Computed values

We ran PBEsol on Sr₂CuO₂I in R3̄m, no. 166 (-1.6% biaxial strain in the (0001) plane) and found that its V/N is 22.7 A^3/atom.
When Na2TiWN4 in I-4 is calculated with r²SCAN, the V/N is 14.7 A^3/atom.
When Sr3MnBi2O9 in P-3m1 is calculated with CHGNet 0.3.0 (machine-learned potential), the V/N is 14.8 A^3/atom.
When LiMgCoPb in F-43m is calculated with PBEsol, the V/N is 15.8 A^3/atom.
When Sc₂Ni₃ in Cmce, no. 64 is calculated with HSE06, the V/N is 15.0 A^3/atom.
We ran MACE-MPA-0 (machine-learned potential) on HfZrNi₂Si₄ in P4mm, no. 99 (at 4 GPa) and found that its V/N is 14.6 A^3/atom.
We ran LDA on C (carbon) in R3̄m, no. 166 and found that its V/N is 8.9 A^3/atom. When C (Fd-3m) is measured, the volume is 5.67 Å³/atom (303 K, diffraction).
When SnGeSeTe in R3̄m, no. 166 (R-3m order with 12% unlike pairs) is calculated with PET-MAD-S 1.6 (machine-learned potential), the V/N is 27.1 A^3/atom.